First-principles data

cristobalite-type boron arsenate was studied in SevenNet-0+D3(BJ) (machine-learned potential), where its volume equals 11.7 Å^3/atom. When BAsO4 (I-4) is measured, the volume is 11.26 Å³/atom (diffraction).

HfTi2CN2 in P-3m1 was studied in DFT-PBEsol, where its heat of formation equals -1.64 eV per atom.

ordered Sb<sub>2</sub>Se<sub>1.5</sub>Te<sub>1.5</sub> in C2/m, No. 12 was studied in HSE06@PBE, where its theoretical electronic band gap equals 0.00 eV. In experiments on Sb2Se1.5Te1.5 (alloy), the optical gap is 0.09 eV (optical properties).

Within DFT-PBEsol, ordered SrTi<sub>0.5</sub>Zr<sub>0.5</sub>O<sub>3</sub> in P4/mmm, No. 123 is found to have a heat of formation of -3.31 eV per atom.

ordered Ba<sub>0.5</sub>Ca<sub>0.5</sub>H<sub>2</sub> in Pmn2<sub>1</sub>, No. 31 was studied in DFT-PBE, where its directionally averaged hole effective mass (harmonic mean) equals 1.422 m_0.

Within DFT-PBE, HfNi3Si2Ge2 in Pm (at 3 GPa) is found to have a volume of 14.6 Å^3/atom.

Within PBE+D3, LaIn3 in Pm-3m is found to have a Poisson's ratio (Hill) of 0.261, a polycrystalline longitudinal sound velocity of 3.542 km/s, a transverse sound velocity v<sub>t</sub> of the polycrystalline aggregate of 2.014 km/s and a Debye characteristic temperature from elastic data of 222.6 K. Experiment gives it a Debye temperature of 194 K (calorimetric, specific heat at 1.5-4.2 K).

Y2Sc2AlN5 in R3m was studied in PET-OMAD-S (machine-learned potential), where its c<sub>44</sub> equals 124.2 GPa, its Poisson's ratio (Hill) equals 0.231, its polycrystalline longitudinal sound velocity equals 8.295 km/s, its transverse sound velocity v<sub>t</sub> of the polycrystalline aggregate equals 4.906 km/s and its Debye characteristic temperature from elastic data equals 710.6 K.

Al<sub>2</sub>NP in P-4m2, No. 115 (fixed Ga<sub>2</sub>NP cell) was studied in PBE+D3(BJ), where its B<sub>0</sub> equals 94 GPa.

Within DFT-PBE, ordered Ga<sub>0.5</sub>Al<sub>0.5</sub>N in P-4m2, No. 115 is found to have a volume of 11.4 Å^3/atom.

Within r2SCAN+rVV10, ordered CdSn<sub>0.5</sub>Si<sub>0.25</sub>Ge<sub>0.25</sub>O<sub>3</sub> in R-3, No. 148 is found to have a volume of 10.9 Å^3/atom.

MnCuSb in I-4m2, No. 119 (-1% uniaxial deformation along [110]) was studied in PET-OMat-S (machine-learned potential), where its energy difference ΔE with respect to the unstrained lattice equals 0.260 meV atom⁻¹ and its tension-positive uniaxial stress equals -0.458 GPa.

Within DFT-PBEsol, a freestanding sheet of Pt<sub>4</sub>SnSe<sub>10</sub> (biaxial strain ε<sub>∥</sub> = +3%) is found to have an energy difference ΔE with respect to the unstrained lattice of 19.45 meV atom⁻¹ and an average in-plane stress σ<sub>2D</sub> (+ tensile, − compressive) of 2.500 N/m.

Within rVV10, B<sub>3</sub>N<sub>2</sub>As in P6<sub>3</sub>/mmc, No. 194 (fixed B<sub>3</sub>N<sub>2</sub>P cell) (remark: doubtful: the gap is so narrow that the bands may be inverted) is found to have an average electron effective mass of 0.06 m_0.

Within rigid-ion Morse (force field), rock salt calcium oxide is found to have a polycrystalline longitudinal sound velocity of 7.797 km/s, a transverse sound velocity v<sub>t</sub> of the polycrystalline aggregate of 4.389 km/s and a Debye characteristic temperature from elastic data of 608.9 K. In experiments on it, the longitudinal speed of sound is 8.094 km/s (300 K, isotropic average from elastic moduli), the transverse speed of sound is 4.928 km/s (rock salt, single crystal, 298 K, Hill average from single-crystal constants, ultrasonic pulse) and the Debye temperature is 673 K (298 K, from elastic constants, sound velocities).

Within PET-MAD-S 1.6 (machine-learned potential), 2H-SiC in P63mc (+1.2% uniaxial strain along [1-100]) is found to have a volume of 10.5 Å^3/atom. When unstrained SiC (P63mc) is measured, the volume is 10.34 Å³/atom (diffraction).

Within DFT-PBEsol, ordered InGa<sub>0.5</sub>Al<sub>0.5</sub>S<sub>3</sub> in P-6m2, No. 187 (at 2 GPa) is found to have a theoretical min. direct gap of 0.520 eV.

Within DFT-PBE, Sn<sub>2</sub>Ni<sub>2</sub>CuAg<sub>3</sub> in Amm2, No. 38 (remark: doubtful: it includes the strain energy of another functional's geometry) is found to have a heat of formation of 0.08 eV per atom.

MgScSe2I in I-4m2 (at 4.5 GPa) was studied in DFT-r2SCAN, where its unit-cell parameter a equals 4.128 Å, its theoretical density equals 4.337 g/cc, its mean nearest-neighbour (NN) spacing equals 2.603 Å, its minimum distance from Mg to its nearest neighbors equals 2.529 Å, its first-shell Mg bond distance (max.) equals 2.529 Å and its change in cell volume equals -8.581 %.

rhombohedral FeF3 in R-3c (+3% biaxial strain in the (0001) plane, other dimensions held) was studied in HSE03, where its theoretical electronic band gap equals 5.11 eV.

GeSi<sub>2</sub>C<sub>2</sub> in R3m, No. 160 ((0001) in-plane biaxial strain of +0.8%) was studied in GFN1-xTB (tight binding), where its DOS near E<sub>F</sub> (about ±0.2 eV) equals 0.128 states/eV per atom.

Within SevenNet-0 (machine-learned potential), TiMoN2 in R-3m is found to have a B<sub>0</sub> of 433 GPa.

Within MEAM (force field), PtNi3 in C2/m (+1% uniaxial strain along [001], other dimensions held) is found to have an energy difference ΔE with respect to the unstrained lattice of 1.206 meV atom⁻¹ and a tension-positive uniaxial stress of 3.191 GPa.

Within SevenNet-0 (machine-learned potential), HfTa2Nb4N7 in C2/m is found to have a G<sub>Hill</sub> of 96.03 GPa, a Hill-averaged Young's modulus of 260.9 GPa, a Poisson's ratio (Hill) of 0.359, a polycrystalline longitudinal sound velocity of 6.358 km/s, a transverse sound velocity v<sub>t</sub> of the polycrystalline aggregate of 2.985 km/s and a Debye characteristic temperature from elastic data of 448.2 K.